Simulation summary

When monoclinic InNbO4 [P2/c] is calculated with QSGW with the vertex, the vertex-corrected QSGW band gap is 5.84 eV and the minimum direct band gap from QSGW with vertex corrections is 6.00 eV.

We ran QSGW with the vertex on chalcopyrite CuAlS2 and found that its vertex-corrected QSGW band gap is 3.46 eV and its minimum direct band gap from QSGW with vertex corrections is 3.46 eV. In experiments on CuAlS2 (I-42d), the band gap is 3.5 eV (chalcopyrite, direct) and the band gap is 3.45 eV.

When K2As2P [Fmmm] is calculated with QSGW with the vertex, the vertex-corrected QSGW band gap is 1.73 eV and the minimum direct band gap from QSGW with vertex corrections is 1.73 eV.

When GaAlSb2 [R3m] is calculated with QSGW with the vertex, the vertex-corrected QSGW band gap is 1.19 eV and the minimum direct band gap from QSGW with vertex corrections is 1.19 eV.

When monoclinic CaH2P2O7 [C2/c] is calculated with QSGW with the vertex, the vertex-corrected QSGW band gap is 10.64 eV and the minimum direct band gap from QSGW with vertex corrections is 10.66 eV.

We ran QSGW with the vertex on tetragonal TiGe2O6 [P42/mnm] and found that its vertex-corrected QSGW band gap is 4.43 eV and its minimum direct band gap from QSGW with vertex corrections is 4.43 eV.

We ran QSGW with the vertex on rhombohedral ordered CdTe0.25S0.75 [R3m] and found that its vertex-corrected QSGW band gap is 1.14 eV and its minimum direct band gap from QSGW with vertex corrections is 1.14 eV.

When chalcopyrite ZnSiAs2 is calculated with QSGW with the vertex, the vertex-corrected QSGW band gap is 2.03 eV and the minimum direct band gap from QSGW with vertex corrections is 2.03 eV. Experimentally, ZnSiAs2 (I-42d) has a band gap of 1.7 eV and a smallest direct gap of 2.13 eV (chalcopyrite, 298 K).

We ran QSGW with the vertex on tetragonal ordered Mg0.5Hg0.5Te [I-42d] and found that its vertex-corrected QSGW band gap is 1.94 eV and its minimum direct band gap from QSGW with vertex corrections is 1.94 eV.

We ran QSGW with the vertex on rhombohedral RbIrS2 [R-3m] and found that its vertex-corrected QSGW band gap is 2.37 eV and its minimum direct band gap from QSGW with vertex corrections is 2.57 eV.

We ran QSGW with the vertex on cubic antiperovskite Mg3SbN and found that its vertex-corrected QSGW band gap is 1.85 eV and its minimum direct band gap from QSGW with vertex corrections is 2.05 eV. Experiment gives Mg3SbN (Pm-3m) a smallest direct gap of 1.3 eV (film, 295 K, optical absorption onset).

We ran QSGW with the vertex on rhombohedral Li2ZrTeO6 [R3] and found that its vertex-corrected QSGW band gap is 6.31 eV and its minimum direct band gap from QSGW with vertex corrections is 6.66 eV. In experiments on it, the band gap is 4.06 eV.

When tetragonal Ca2AlO3Br [P4/nmm] is calculated with QSGW with the vertex, the vertex-corrected QSGW band gap is 7.91 eV and the minimum direct band gap from QSGW with vertex corrections is 8.23 eV.

When orthorhombic LiCaSb [Pnma] is calculated with QSGW with the vertex, the vertex-corrected QSGW band gap is 1.66 eV and the minimum direct band gap from QSGW with vertex corrections is 1.66 eV.

When MoTe2 [R3m] is calculated with QSGW with the vertex, the vertex-corrected QSGW band gap is 0.82 eV and the minimum direct band gap from QSGW with vertex corrections is 1.44 eV. In experiments on MoTe2 (P63/mmc), the band gap is 1.0 eV (single crystal, resistivity versus temperature). In experiments on MoTe2 (P63/mmc), the smallest direct gap is 1.03 eV (room-temperature photoluminescence).

When tetragonal Ba2AuInO4 [P4/mmm] is calculated with QSGW with the vertex, the vertex-corrected QSGW band gap is 3.96 eV and the minimum direct band gap from QSGW with vertex corrections is 4.46 eV.

When alpha-ZnCl2 is calculated with QSGW with the vertex, the vertex-corrected QSGW band gap is 7.24 eV and the minimum direct band gap from QSGW with vertex corrections is 7.24 eV.

When Ga2GeSe [P-4m2] is calculated with QSGW with the vertex, the vertex-corrected QSGW band gap is 1.11 eV and the minimum direct band gap from QSGW with vertex corrections is 1.11 eV.

When Cd2SnSiP4 [I-4] is calculated with QSGW with the vertex, the vertex-corrected QSGW band gap is 1.96 eV and the minimum direct band gap from QSGW with vertex corrections is 1.96 eV.

When orthorhombic Mg(OH)F [Pnma] is calculated with QSGW with the vertex, the vertex-corrected QSGW band gap is 10.27 eV and the minimum direct band gap from QSGW with vertex corrections is 10.27 eV.

We ran QSGW with the vertex on FeSi-type RuSi and found that its vertex-corrected QSGW band gap is 0.36 eV and its minimum direct band gap from QSGW with vertex corrections is 0.47 eV. In the lab, it shows a band gap of 0.31 eV (activated resistivity).

When tetragonal LiZnPS4 [I-4] is calculated with QSGW with the vertex, the vertex-corrected QSGW band gap is 4.79 eV and the minimum direct band gap from QSGW with vertex corrections is 5.20 eV. When it is measured, the band gap is 3.38 eV (powder, optical gap).

We ran QSGW with the vertex on tetragonal BiScO4 [I41md] and found that its vertex-corrected QSGW band gap is 2.32 eV and its minimum direct band gap from QSGW with vertex corrections is 2.32 eV.

We ran QSGW with the vertex on orthorhombic Sc2SeS2 [Immm] and found that its vertex-corrected QSGW band gap is 2.55 eV and its minimum direct band gap from QSGW with vertex corrections is 2.97 eV.